Simulation summary

| Crystal | Symmetry | System | Method | Result | lab value |
|---|---|---|---|---|---|
| BaSn$_2$ | P-3m1, no. 164 | - | DFT-r2SCAN | bulk modulus K 37 GPa | - |
| Ga$_3$TiO$_6$ | P2$_1$/m, no. 11 | - | r²SCAN+U | calculated band gap 0.64 eV | - |
| Ag$_2$HfSiO$_5$ | Fmmm, no. 69 | - | DFT-r2SCAN | heat of formation -2.27 eV per atom | - |
| Pd$_2$VO$_6$ | P4$_2$/mnm, no. 136 | - | DFT-r2SCAN | volume per atom 10.3 Å³/atom | - |
| Co$_3$Ni$_4$ | Cmcm, no. 63 | - | DFT-r2SCAN | bulk modulus K 225 GPa | - |
| Pb$_2$InGaTe$_5$ | Pna2$_1$, no. 33 | - | PET-MAD, harmonic, on a structure that the potential relaxed and DFT didn't | frequency of the softest zone-centre optic mode with a machine-learning interatomic potential (negative when imaginary) 15 cm⁻¹; highest zone-centre mode wavenumber from an ML force field neglecting LO/TO splitting 217 cm⁻¹; minimum phonon frequency over cell-doubling q-points with a machine-learned interatomic potential (negative values denote imaginary frequencies) 8 cm⁻¹; frequency of the most unstable phonon mode with a machine-learned interatomic potential (negative, or 0 if all modes are stable) 0 cm⁻¹; highest phonon wavenumber calculated with a machine-learning force field 217 cm⁻¹; average vibrational frequency calculated with a machine-learned force field 94 cm⁻¹ | - |
| CaVO$_3$ | P4mm, no. 99 | - | DFT-HSE06 | largest local moment 0.70 Bohr magnetons; net magnetization 0.00 T | - |
| MoAu3P2 | Cmc21 | - | r²SCAN+rVV10 | heat of formation -0.11 eV per atom | - |
| BaZnSnSe$_4$ | Cc, no. 9 | - | DFT-r2SCAN | volume per atom 31.0 Å³/atom | - |
| PNO$_5$ | P2$_1$, no. 4 | - | r²SCAN+rVV10 | volume per atom 12.1 Å³/atom | - |
| CaSb$_4$Te$_4$ | P-3m1, no. 164 | - | r²SCAN+rVV10 | heat of formation -0.46 eV per atom | - |
| LiHgAs | Pnma, no. 62 | - | r²SCAN+rVV10 | shear modulus 22 GPa; tensile modulus 56 GPa | - |
| Fe$_{14}$O$_{19}$(OH)$_4$ | C2, no. 5 | - | r²SCAN+U+rVV10 | calculated band gap 2.37 eV | - |
| Y2Re2O7 | Fd-3m | - | DFT-r2SCAN | bulk modulus K 206 GPa | - |
| ScVCoB6 | P2/m | - | DFT-r2SCAN | shear modulus 193 GPa; tensile modulus 449 GPa | - |
| Zn$_4$B$_6$O$_{13}$ | I-43m, no. 217 | - | G₀W₀@r²SCAN, before the exciton | calculated G₀W₀ quasiparticle gap (excitonic effects neglected) 6.56 eV | - |
| PdCu | Cmcm | - | DFT-r2SCAN | calculated band gap 0.00 eV | PdCu (Pm-3m): band gap 0 eV (metallic, no gap) |
| TiVZn4 | F-43m | - | DFT-r2SCAN | volume per atom 14.4 Å³/atom | - |
| Ba$_2$Sc$_2$Te$_5$ | C2/m, no. 12 | - | DFT-r2SCAN | heat of formation -1.69 eV per atom | - |
| CuScF$_6$ | Cm, no. 8 | - | r²SCAN+U | theoretical density 2.62 g/cc; energy above the convex hull of competing phases 38 meV per atom | - |
| Zn3FeO4 | P21 | - | r²SCAN+U | volume per atom 11.9 Å³/atom | - |
| O3-sodium cobalt oxide(10-14) surface | - | no spin | DFT-r2SCAN | ionisation energy 3.71 eV | - |
| VSe5 | C2 | double counting: following, bands: r2scan, kelvin: 600 | r²SCAN+DMFT at 600 K | relative DMFT spectral weight of the magnetic ions at the poorer gap edge (taken as 0 for no gap or a gap set by a wide band) 56 % | - |
| Co$_7$NiPt$_2$ | P4/mmm, no. 123 | - | DFT-r2SCAN | heat of formation -0.01 eV per atom | - |